First-principles data

AlBP₂ in No. 31 by revTPSS → calculated band gap 0.55 eV
lutetium monosilicate in No. 15 by HSE06 (remark: without LO-TO splitting) → top optical phonon 815 cm-1
PbGe₃C₂ in No. 156, at 5 GPa by LDA → volume 16.0 Å³/atom
K₂Li₄PSb in No. 25 by HSE06 (remark: without LO-TO splitting) → top optical phonon 458 cm-1
Li4IClBr2 in I-4 by PBEsol → transverse speed of sound in a polycrystal 1.465 km/s, elastic Debye temperature 168.0 K
Y₂Mn₂Ga in No. 65 by r2SCAN → density 6.065 g/cm³, mean distance to the nearest neighbour 2.542 Å, lattice constant a 3.458 Å, lattice constant b 12.86 Å, lattice constant c 4.400 Å, mean distance from the Mn site to its 9 nearest neighbours 2.744 Å
AcAg₂BS₄ in No. 23 by PET-OMat-S (machine-learned potential) → volume 20.3 Å³/atom
Ba2MgS3 in Immm by HSE06 → calculated smallest direct gap 3.121 eV
SnGe₆C in No. 160 by HSE06 → energy of formation 0.28 eV/atom
ordered BaS₀.₂₅Se₀.₇₅ in No. 123 by LDA → elastic constant C33 108.2 GPa, elastic constant C44 16.43 GPa, Poisson's ratio (Hill average) 0.265, longitudinal speed of sound in a polycrystal 3.958 km/s, transverse speed of sound in a polycrystal 2.239 km/s, elastic Debye temperature 229.9 K
FrInO₂ in No. 122 by PBEsol → lattice constant a 6.358 Å, lattice constant c 8.424 Å, density 7.214 g/cm³, mean distance to the nearest neighbour 2.312 Å
ZrTiV₄Mo₆ in No. 12 by PBEsol → volume 14.8 Å³/atom
L21 TiCo₂Ge by MACE-MPA-0 (machine-learned potential) → lowest optical phonon at the zone centre (negative if imaginary) 185.4 cm⁻¹
Ti₂Mo₂C₃ in No. 139 by PET-OMat-S (machine-learned potential) → bulk modulus 231 GPa
KTlS₂ in No. 140 by HSE06 → calculated band gap 2.34 eV
Sn₂HfSiO₆ in No. 146 by r2SCAN+rVV10 → mean electron mass 0.96 m_e
Y₂RuNiZn in No. 44, ε_biax = +1% in the (001) plane by r2SCAN → longest distance from Zn to its first shell of neighbours 2.635 Å, strain normal to the (001) plane -0.966 %
ZnInGa in No. 129 by r2SCAN → lowest optical phonon at the zone centre (negative if imaginary) 42.72 cm⁻¹
TiV₂Ga₃ in No. 65, [010] axis strained uniaxially by -2.4% by PET-OMAD-S (machine-learned potential) (remark: without LO-TO splitting) → top optical phonon 305 cm-1
NbMnFeSn in F-43m by SCAN → energy of formation -0.01 eV/atom
magnesium gallium selenide in No. 227 by AM05 → bulk modulus 61 GPa
corundum divanadium trioxide, ε_biax = -2% in the (101̄0) plane by PBEsol → volume 9.2 Å³/atom; vs lab value: unstrained V2O3 (R-3c): volume 9.88 Å³/atom (diffraction)
ScCu₅ in No. 216 by PBEsol → density of states within about 0.2 eV of the Fermi level 0.600 states/eV per atom, shear modulus (Hill average) 48.21 GPa, Young's modulus (Hill average) 129.7 GPa, elastic constant C11 197.9 GPa, elastic constant C12 110.5 GPa, elastic constant C44 51.44 GPa
HfPdZn₄ in No. 123 by HSE12 → density of states within about 0.2 eV of the Fermi level 0.372 states/eV per atom
HfVI₆ in No. 12, ε_biax = +1.5% in the (0001) plane by HSEsol → largest spin moment on one atom 2.700 μB
HfGe₄SiN₈ in No. 160 by evGW@r2SCAN → calculated band gap 2.65 eV
caesium azide in No. 166 by PBEsol → bulk modulus 14 GPa; vs lab value: CsN3 (I4/mcm): bulk modulus 18 GPa
AgMgSn in No. 107, in the AgInSn lattice by r2SCAN+SOC (remark: doubtful) → mean Fermi velocity 10.36 10⁵ m/s
Sc₂SbAsO₆ in No. 160, ε_biax = +1.6% in the (101̄0) plane by HSE06 → lowest optical phonon at the zone centre (negative if imaginary) 72.22 cm⁻¹
KCaBN2 in I-4m2 by r2SCAN → hole mass (harmonic mean over directions) 3.661 m_e
L12 FePt₃ in No. 221 by MVS (remark: not the ground state) → density of states within about 0.2 eV of the Fermi level 0.589 states/eV per atom, mean Fermi velocity 4.581 10⁵ m/s, spin polarisation near the Fermi level -54.50 %, largest spin moment on one atom 3.516 μB; vs lab value: ordered moment 3.3 μB (Cu3Au type, for Fe, atomically ordered, neutron diffraction)
ordered TiSi₀.₅Ge₀.₅ in No. 65 by SevenNet-l3i5 (machine-learned potential) (remark: doubtful: it relaxed to a cell whose proportions differ from the given one's by over 8%) → lowest optical phonon at the zone centre (negative if imaginary) 91.53 cm⁻¹